According to HSE06, CuAu-type copper indium diselenide ((001) in-plane biaxial strain of +3%, no out-of-plane cell relaxation) has a theoretical direct gap Eg,dir of 0.487 eV. In experiments on unstrained CuInSe2 (chalcopyrite, I-42d), the band gap is 1.02 eV (approximate). At the r2SCAN level, α-cristobalite SiO2 in P41212 shows a mean atomic volume of 14.4 Å^3/atom. Experiment gives it a volume of 14.27 Å³/atom (diffraction). At the r2SCAN-L level, MgLa2YN in P4/mmm shows a mean atomic volume of 25.2 Å^3/atom. At the SevenNet-l3i5 (machine-learned potential) level, In6Ni2CuPd3 in R-3 shows a Hill shear modulus of 11.44 GPa, an isotropic Young's modulus in the Voigt–Reuss–Hill (VRH) scheme of 32.90 GPa, an elastic constant C11 of 91.48 GPa, an elastic constant C12 of 89.15 GPa, an elastic constant C13 of 74.73 GPa and an elastic constant C33 of 133.4 GPa. According to PBEsol, IrAl2 in Pmmm (remark: without LO-TO splitting) has a top zone-centre optical mode of 420 1/cm. According to PET-MAD-S 1.6 (machine-learned potential), RhHgTlI6 in P312 has a Hill shear modulus of 4.42 GPa, an isotropic Young's modulus in the Voigt–Reuss–Hill (VRH) scheme of 11.99 GPa, an elastic constant C11 of 27.85 GPa, an elastic constant C12 of 18.15 GPa, an elastic constant C13 of 9.75 GPa and an elastic constant C33 of 12.55 GPa. At the rVV10 level, YAcNa2TeS3 in Pm (remark: doubtful: it includes the strain energy of another functional's geometry) shows a heat of formation of -1.80 eV/atom. At the WC level, As3GaN4 in P3m1 shows an electronic DOS in a window of about ±0.2 eV centered on the Fermi energy of 0.158 states/eV per atom. At the PET-OMat-S (machine-learned potential) level, Pt2Pd3Mg in P-3m1 shows a mean atomic volume of 15.7 Å^3/atom. At the r2SCAN-L level, dizirconium carbide in P-31m shows a theoretical VBM–CBM gap of 0.00 eV. According to HSE06, CuNa2SbS4 in I-42m has a theoretical direct gap Eg,dir of 1.989 eV. At the HSE06 level, RbLiWO4 in I-4 (-3.6% uniaxial strain along [001]) shows a theoretical VBM–CBM gap of 6.49 eV. According to vdW-DF-C09, RhRuBa2Ge2 in P-4m2 (uniaxial strain ε = +1% along [100]) has a mean atomic volume of 24.7 Å^3/atom. According to r2SCAN, PdSr3As4 in Immm (-1.2% biaxial strain parallel to (001)) has a distance from Pd to its farthest first-shell neighbor of 2.502 Å and an ε⊥ (normal to the (001) plane) of 0.980 %. At the LDA level, CaRh2O6 in P-31m (remark: doubtful) shows a heat of formation of -1.59 eV/atom. At the N12 level, Cd2BaS3 in Immm shows a frequency of the lowest Γ-point optical mode (negative values denote imaginary frequencies) of -134.5 1/cm.